Calculated properties

compound & symmetry & case & method & remark & theoretical energy gap [eV] & measured \\
\hline
Janus SnSSe & - & external pressure of 1 GPa & r2SCAN+rVV10 & - & 0.89 & SnSSe (alloy, P-3m1): band gap 1.59 eV (nanostructure, diffuse reflectance) \\
anatase titanium dioxide & - & external pressure of 3 GPa & GW (G0W0 from PBE) & - & 3.57 & TiO2 (anatase, I41/amd) at ambient pressure: band gap 3.2 eV (bulk) \\
Ga2NP & P-6m2 & - & HSE & doubtful: the step to a band edge, which was taken from another method's bands, may not hold here & 0.00 & - \\
In2Te5 & I4/m & - & HSE & - & 1.31 & - \\
rock-salt hafnium carbide & Fm$\bar{3}$m & - & LAK & - & 0.00 & - \\
InCr$_{2}$FeO$_{4}$Cl$_{4}$ & - & isolated sheet & GGA-PBE & not the ground state & 0.00 & - \\
alpha-gallium nitride & - & -1% axial strain in the [0001] direction & GW (G0W0 from PBE) & - & 3.15 & unstrained GaN (wurtzite, P63mc): band gap 3.45 eV (298 K) \\
cubic cadmium pyroantimonate & Fd$\bar{3}$m & - & PBE+D3 & - & 0.38 & - \\
tetragonal KInHf$_{2}$O$_{6}$ & P4/mmm & - & GLLB-SC & - & 1.55 & - \\
Na2TiO3 & C2/c & +1% uniaxial strain along [001] & GGA-PBEsol & - & 3.35 & - \\
CdZn2SSe2 & P3m1 & - & r2SCAN+D3(BJ) & - & 1.68 & - \\
tetragonal TaNbSe$_{5}$ & I4mm & external pressure of 4 GPa & GGA-PBEsol & - & 0.00 & - \\